First-principles data

CuGaF4 (Cmmm), using the CuInF4 cell parameters
functional: GGA-PBE
maximum local spin moment: 0.066 μ_B

BN (P-6m2), +3% biaxial strain in the (0001) plane, other dimensions held
functional: r2SCAN+rVV10
ΔE vs. the undeformed cell: 51.31 meV/atom
mean in-plane stress (negative in compression): 29.69 GPa

PtCu3Al6 (Pm), +2% uniaxial deformation along [001], cell otherwise fixed
functional: DFT-LDA
theoretical VBM–CBM gap: 0.00 eV

TiIrAl2 (I4/mmm)
functional: GGA-PBE
density: 8.259 g cm⁻³
⟨dNN⟩: 2.681 Å
lattice parameter a: 4.486 Å
c: 5.875 Å
average distance from the Ir site to its 14 nearest neighbors: 2.858 Å

Ba2CaOsO6 (Fm-3m)
functional: revPBE
net magnetic moment μ: 0.20 μ_B/atom

Hf2ZrSe4Te2 (C2/m), (100) plane strained biaxially by +3.6%, remaining dimensions unchanged
functional: PBE+D3(BJ)
⟨dNN⟩: 2.724 Å
shortest Hf nearest-neighbour distance: 2.665 Å
longest Hf bond length in the first coordination shell: 2.905 Å

KTaO3 (Pm-3m), (001) in-plane biaxial strain of -1%
functional: rSCAN
ΔE vs. the undeformed cell: 4.554 meV/atom
mean in-plane stress (negative in compression): -5.495 GPa

Li3AlH6 (R-3), +1% [0001] uniaxial strain
functional: HSE06@PBE
theoretical VBM–CBM gap: 4.58 eV

MnFe2Ni3 (P4/mmm)
functional: rSCAN
near-Fermi-level density of states (DOS, window half-width ≈ 0.2 eV): 0.545 states/eV per atom
spin polarization around the Fermi energy: -42.25 %
maximum local spin moment: 3.414 μ_B

NiAs-type TiS, +3% uniaxial deformation along [11-20], cell otherwise fixed
functional: GGA-PBEsol
remark: without LO-TO splitting
highest-frequency Γ mode without LO–TO splitting: 349 cm⁻¹

hcp Zr
functional: r²SCAN
remark: doubtful
mean Fermi velocity ⟨vF⟩: 3.504 10⁵ m/s

SnGe9 (Imm2), -0.8% [001] uniaxial strain
functional: GFN1-xTB (tight binding)
near-Fermi-level density of states (DOS, window half-width ≈ 0.2 eV): 0.030 states/eV per atom
ΔE vs. the undeformed cell: 0.352 meV/atom
applied uniaxial stress (σ > 0 for tension): -0.495 GPa

BaCu2O2 (I4_1/amd), (100) in-plane biaxial strain of -4.5%
functional: mBJ
hole conductivity effective mass (directional harmonic mean): 1.021 mₑ

Ga2Al4N3Sb3 (P3m1), at 0.5 GPa
functional: r²SCAN
near-Fermi-level density of states (DOS, window half-width ≈ 0.4 eV): 0.265 states/eV per atom

bcc Nb
functional: MACE-MPA-0 (machine-learned potential)
volume per atom: 18.2 Å³ per atom
lab value: volume = 18.56 Å³/atom (diffraction)

MnS (P63/mmc), at 5 GPa
functional: GGA-PBEsol
volume strain εV: -9.117 %

NbSSe (P-6m2)
functional: r2SCAN+rVV10
near-Fermi-level density of states (DOS, window half-width ≈ 0.2 eV): 0.868 states/eV per atom

WSeO6 (P4/mmm)
functional: GGA-PBE
remark: doubtful: it includes the strain energy of another functional's geometry
enthalpy of formation: -0.96 eV atom⁻¹

K2PtC2 (P-3m1), +3% [11-20] uniaxial strain
functional: GGA-PBE
remark: doubtful
me*: 0.25 mₑ

BaHgGeSe4 (Ama2), shear strain of +3.6% between the [001] and [010] directions
functional: GGA-PBEsol
hole conductivity effective mass (directional harmonic mean): 0.748 mₑ

Ge5Si3 (P3m1), +2.4% [1-100] uniaxial strain
functional: r²SCAN
theoretical Eg (direct): 0.255 eV

zinc-blende BP (F-43m)
functional: HSE03
theoretical Eg (direct): 4.147 eV
lab value: BP (F-43m): smallest direct gap = 4.25 eV (film, photo- and electroreflectance)

Ba2LaCu3O7 (Pmmm), +3% biaxial strain in the (001) plane
functional: r²SCAN
remark: doubtful
near-Fermi-level density of states (DOS, window half-width ≈ 0.4 eV): 0.348 states/eV per atom
ΔE vs. the undeformed cell: 18.90 meV/atom

Zn3SO2 (Cmc2_1), (001) in-plane biaxial strain of +1%
functional: HSE06@PBE
theoretical Eg (direct): 2.621 eV

hcp Mg (P6_3/mmc), initial structure: hcp
functional: GGA-PBE
bulk elastic modulus: 37 GPa
lab value: bulk modulus = 34.1 GPa (hcp)

BaAu2O4 (I41/a)
functional: MACE-MPA-0 (machine-learned potential)
volume per atom: 16.1 Å³ per atom
lab value: volume = 15.14 Å³/atom (diffraction)

TiAl2 (Cmmm), -1.2% biaxial strain in the (001) plane
functional: GGA-PBE
lowest optical-branch frequency at the BZ center (negative for an imaginary mode): 227.0 cm⁻¹

Sr2H3I (P-3m1)
functional: DFT-LDA
me*: 0.40 mₑ

clinocervantite (SbO2), +3% uniaxial deformation along [100], cell otherwise fixed
functional: GGA-PBEsol
theoretical Eg (direct): 2.207 eV
lab value: unstrained SbO2 (Pna21): band gap = 3.26 eV (powder, UV-vis absorption at room temperature)

BeHg2ZnTe4 (Pmm2)
functional: SevenNet-0 (machine-learned potential)
remark: without LO-TO splitting
highest-frequency Γ mode without LO–TO splitting: 407 cm⁻¹

Ni2GeSi (Pmn2_1), +1.2% [001] uniaxial strain
functional: GGA-PBE
volume per atom: 13.0 Å³ per atom

Mn3Co3Sn2 (P4mm)
functional: GGA-PBEsol
remark: not the ground state
volume per atom: 13.1 Å³ per atom